Simulation summary

According to HISS, TaNbFe in Imma has a mean atomic volume of 15.4 Å³/atom. At the r2SCAN meta-GGA level, NiCu4 in C2/m shows a mean atomic volume of 11.2 Å³/atom. At the r2SCAN meta-GGA level, Li2CdGeSe2Te2 in Fmm2 (+1% biaxial strain in the (010) plane) shows a mean atomic volume of 28.1 Å³/atom. At the AM05 level, MgAl5 in P-62m shows a mean atomic volume of 17.0 Å³/atom. At the PBEsol+D4 level, zinc-blende AlAs in F-43m (-2% biaxial strain in the (111) plane) shows a mean atomic volume of 21.8 Å³/atom. In experiments on unstrained AlAs (F-43m), the volume is 22.67 Å³/atom (diffraction). At the HSE06+D3(BJ) level, C2Br4S2 in P2_1/c shows a mean atomic volume of 24.8 Å³/atom. According to r2SCAN meta-GGA, CaRhPtO6 in P312 has a mean atomic volume of 12.8 Å³/atom. According to DFT-LDA, Ta3Mo2 in R-3m has a mean atomic volume of 16.3 Å³/atom.